DFT results

HSE06 hybrid DFT predicts that trigonal CsInBiH (space group #156) has a calculated minimum direct energy gap of 0.480 eV.
DFT (PBEsol) gives cubic TaMo2 (space group #227) a DOS near E_F (about ±0.2 eV) of 1.061 states/eV per atom.
MACE-MPA-0 (machine-learned potential) gives monoclinic Mo4Rh8Co3Ni (space group #8) (-1% biaxial strain in the (010) plane) a strain energy of 4.708 meV per atom and an average in-plane stress (tensile positive) of -5.678 GPa.
MACE-MPA-0 (machine-learned potential) predicts that monoclinic Pd2PtSn4 (space group #12) has a G_VRH of 24.66 GPa, a Hill-averaged Young's modulus of 66.74 GPa, a Poisson's ratio from the Hill-averaged bulk and shear moduli of 0.353, a longitudinal sound velocity v_l (polycrystalline) of 3.360 km/s, a shear sound speed (polycrystalline) of 1.601 km/s and a Θ_D (elastic) of 192.0 K.
DFT (PBEsol) predicts that NaAuO2 (space group Cmcm) has a longest Au bond length in the first coordination shell of 2.007 Å.
DFT (PBEsol) predicts that tetragonal Ag6HgGa (space group #123) has a bulk modulus of 110 GPa.
r2SCAN meta-GGA predicts that monoclinic BaSCl (space group #12) has a ΔH_f of -2.21 eV per atom.
DD-r2SCANH gives N (space group P63/mmc) (-1% biaxial strain in the (0001) plane) a calculated minimum direct energy gap of 14.52 eV. Experiment gives N2 (Pa-3) an optical gap of 8.5 eV (film, 6 K, VUV absorption).